Benchmark for Er2Ni12As7 (P-6)

Lattice constant c
- calculated, PBE: 3.82 Å
- experiment: 3.798 Å (diffraction)

Lattice constant a
- calculated, PBE: 9.335 Å
- experiment: 9.351 Å (diffraction)

Volume
- calculated, r2SCAN: 13.42 Å³/atom
- calculated, PBE: 13.73 Å³/atom
- experiment: 13.69 Å³/atom (diffraction)